orthorhombic Mg2 O5 Te1 (space group Cmcm) by hybrid DFT (HSE06) => calculated band gap Eg 4.3 eV
tetragonal KZnGaP2 (potassium zinc gallium phosphide) (space group I-4m2) by hybrid DFT (HSE06) => calculated band gap Eg 0.8 eV
cubic perovskite strontium stannate by r2SCANh => calculated band gap Eg 3.2 eV [experimental value: SrSnO3 (Pnma): band gap 3.9 eV (powder, 295 K, UV-Vis-NIR reflectance)]
orthorhombic Ag8 Au2 Bi1 Cs20 Ta9 Te40 (space group F222) by hybrid DFT (HSE06) => calculated band gap Eg 0.9 eV
trigonal Mo12 O48 Sb1 V1 Zr4 (space group P3) by r2SCAN+rVV10 => calculated band gap Eg 1.3 eV
Al4AsP3 (space group P63mc) by hybrid DFT (HSE06) => calculated band gap Eg 2.5 eV
IrGa (space group P213) by hybrid DFT (HSE06) => calculated band gap Eg 0.1 eV
triclinic Ca3AlV12O32 (calcium aluminum vanadium oxide) (space group P1) by hybrid DFT (HSE06) => calculated band gap Eg 1.8 eV
tetragonal ordered Sr0.5Ca0.5BeO2 (space group I-4) by evGW0 => calculated band gap Eg 7.9 eV
tetragonal As2 Ba8 Se5 (space group I4/mmm) by HSE06+D3 => calculated band gap Eg 0.0 eV
orthorhombic Al2 N4 Si1 Zn1 (space group Pmn21) by hybrid DFT (HSE06) => calculated band gap Eg 5.2 eV
Ni8CrGe7Te8O48 (space group C2) by r2SCAN+U => calculated band gap Eg 1.1 eV